ωB97X predicts that wurtzite magnesium selenide (+0.75% [1-100] uniaxial strain) has a theoretical smallest direct gap of 7.998 eV. In the lab, unstrained MgSe (zincblende, F-43m) shows a band gap of 4.0 eV. HSE06 predicts that LiS2 (P21/c) has a theoretical smallest direct gap of 1.464 eV. DD-RSH-CAM gives monoclinic FrCs2I3Br6 (C2/m) a theoretical smallest direct gap of 4.101 eV. PBE0 gives t-zirconia a theoretical smallest direct gap of 6.550 eV. Measurements on ZrO2 (tetragonal, P42/nmc) find a smallest direct gap of 5.87 eV (film, nanostructure, 5 nm layers in Al2O3 nanolaminate, Al2O3 absorption subtracted, optical transmission and reflection). mBEEF predicts that tetragonal Hf3Pt3Ge2C (I-4m2) (fixed Ti3Pt3Ge2C cell) has a theoretical smallest direct gap of 0.327 eV. HSE06 predicts that NaSrInF6 (P312) (remark: doubtful: two programs disagree under PBEsol) has a theoretical smallest direct gap of 7.842 eV. PBEsol predicts that trigonal GaGeIO6 (P312) has a theoretical smallest direct gap of 0.982 eV. HSE06 gives hexagonal CsY2TlTe4 (P-6m2) a theoretical smallest direct gap of 2.579 eV. HSE06 predicts that orthorhombic Rb2PdF3Cl (Amm2) has a theoretical smallest direct gap of 3.676 eV. HSE06 predicts that M'-lutetium tantalate has a theoretical smallest direct gap of 6.119 eV. LDA gives AgCNS (R3m) (+1% uniaxial strain along [1-100]) a theoretical smallest direct gap of 2.416 eV. RS-DDH gives tetragonal Cd5OSe4 (I-4m2) (fixed Cd5OS4 cell) a theoretical smallest direct gap of 1.394 eV. HSE12s gives Mg7S2Se3Te2 (R3m) a theoretical smallest direct gap of 2.264 eV and a hole mass (harmonic mean over directions) of 0.497 m_e. sX-LDA gives rhombohedral Bi3InSe3Te3 (R3m) a theoretical smallest direct gap of 0.834 eV. r2SCAN predicts that tetragonal BaSrCa2Sb2O (I4mm) has a theoretical smallest direct gap of 1.003 eV. r2SCAN predicts that 4H-SiC (P63mc) (at 15 GPa) has a theoretical smallest direct gap of 3.829 eV. In the lab, SiC (3C, F-43m) at ambient pressure shows a smallest direct gap of 6.0 eV (298 K). HSE06 predicts that trigonal ordered Si0.5Ge0.5 (P3m1) (under an applied pressure of 6 GPa) has a theoretical smallest direct gap of 1.552 eV. PBEsol+U predicts that SnFCl (P4/nmm) has a theoretical smallest direct gap of 2.700 eV. r2SCAN+rVV10 gives beta-beryllium oxide ((110) in-plane biaxial strain of -2%) a theoretical smallest direct gap of 8.310 eV. Measurements on unstrained BeO (P63mc) find a band gap of 10.6 eV. HSE06+D3 gives Ca2Al2Se5 (P-3m1) a theoretical smallest direct gap of 1.709 eV. LAK predicts that CN2OS2 (P212121) (at 2 GPa) has a theoretical smallest direct gap of 2.601 eV. B1WC predicts that rhombohedral ordered Mg0.25Cd0.25Zn0.5S (R3m) has a theoretical smallest direct gap of 2.673 eV. HSE06 gives NaCdSb (P63/mmc) a theoretical smallest direct gap of 0.743 eV. HSE06 predicts that A-type Y2O3 (P-3m1) (+2.4% biaxial strain in the (0001) plane, other dimensions held) has a theoretical smallest direct gap of 5.742 eV. In experiments on unstrained Y2O3 (Ia-3), the optical gap is 5.61 eV (polycrystal, Tauc analysis of the UV absorption edge).